Simulation summary

According to DFT (PBE), rutile TaO2 [P4_2/mnm, #136] has a volume of 12 Å³ per atom. In experiments on TaO2 (I41/a), the volume is 11.31 Å³/atom (diffraction).
At the r2SCAN meta-GGA level, trigonal Ba4Nb2O9 [P-3m1, #164] shows a volume of 17 Å³ per atom.
According to GFN1-xTB (tight binding), trigonal WMo2S4Se2 [P3m1, #156] (+2.25% uniaxial strain along [1-100]) (remark: doubtful: it relaxed to a cell whose proportions differ from the given one's by over 8%) has a volume of 18 Å³ per atom.
According to DFT (PBEsol), orthorhombic NaMgHBr2 [Pmmm, #47] has a volume of 21 Å³ per atom.
According to DFT (PBE), tetragonal TaMoCo6 [P4/mmm, #123] has a volume of 12 Å³ per atom.
According to DFT (PBEsol), tetragonal Ba2TiSnO6 [P4/mmm, #123] (-2.4% biaxial strain in the (100) plane) has a volume of 13 Å³ per atom.
At the r2SCAN meta-GGA level, Bi2RuVO6 [P4/mmm] (at 8 GPa) (remark: doubtful) shows a volume of 12 Å³ per atom.
At the GFN1-xTB (tight binding) level, CuAu-ordered InGaP2 [P-4m2, #115] shows a volume of 24 Å³ per atom.
According to PET-OMat-S (machine-learned potential), monoclinic In3GaAlP2As3 [Cm, #8] has a volume of 26 Å³ per atom.
At the GFN1-xTB (tight binding) level, GaAs [P63/mmc] shows a volume of 20 Å³ per atom. As measured, GaAs (F-43m) has a volume of 22.59 Å³/atom (diffraction).
At the r2SCAN meta-GGA level, trigonal TaNbP2 [P3m1, #156] shows a volume of 16 Å³ per atom.
At the r²SCAN+rVV10 level, rhombohedral ScCl3 [R-3, #148] (+4.5% biaxial strain in the (0001) plane) shows a volume of 28 Å³ per atom. In the lab, unstrained ScCl3 (R-3) shows a volume of 26.11 Å³/atom (293 K, diffraction).